NaH2I [Pmmn] / DSH / calculated band gap: 7.17 eV
Zr4Ti4SiGe3 [I4mm] / DFT (LDA) / density of states within about 0.4 eV of the Fermi energy: 0.821 states/eV per atom
Cs2TlInO4 [P2/m] / MACE-MPA-0 (machine-learned potential) / E_form: -1.29 eV atom⁻¹
SC16 gallium(III) arsenide / DFT-PBEsol / volume: 20.8 Å³ per atom [experiment: GaAs (F-43m): volume = 22.59 Å³/atom (diffraction)]
CdO5Zn4 [No. 12] / DFT-PBEsol / calculated band gap: 0.42 eV
In5Ga2P5As2 [R3m], -1.5% biaxial strain in the (0001) plane / PET-MAD-S 1.6 (machine-learned potential) / minimum optical phonon frequency ω_min at the Γ point (imaginary modes negative): 30.12 1/cm
MgHg2Se3 [Cmc21] / DFT (LDA) (remark: doubtful: the gap is so narrow that the bands may be crossed or inverted) / calculated minimum direct band gap: 0.080 eV
CuAl2-type CuIn2 / DFT-PBEsol / E_form: -0.02 eV atom⁻¹
BeZnCd2S4 [P-42m] / DFT-PBEsol / CBM effective mass: 0.19 m_0
Al2WZn [No. 119] / WC / volume: 14.5 Å³ per atom
zinc-blende ZnS [F-43m] / TPSSh / calculated minimum direct band gap: 3.074 eV [experiment: band gap = 3.85 eV (zincblende, 19 K, measured value quoted from literature)]
CaI6MgTl2 [No. 6] / vdW-DF3-opt1 / volume: 38.1 Å³ per atom
CdLaLuSiO6 [R3] / SevenNet-0 (machine-learned potential) / E_form: -2.77 eV atom⁻¹
NaGaGeS4 [I-4] / PET-OMAD-S (machine-learned potential) / E_form: -0.70 eV atom⁻¹
CaSe3 [No. 41], in the CaS3 lattice / DFT-r2SCAN / calculated minimum direct band gap: 0.254 eV
La4O4BrClI2 [I4mm] / DFT-r2SCAN (remark: doubtful: it relaxed to a cell whose proportions differ from the given one's by over 8%) / CBM effective mass: 0.93 m_0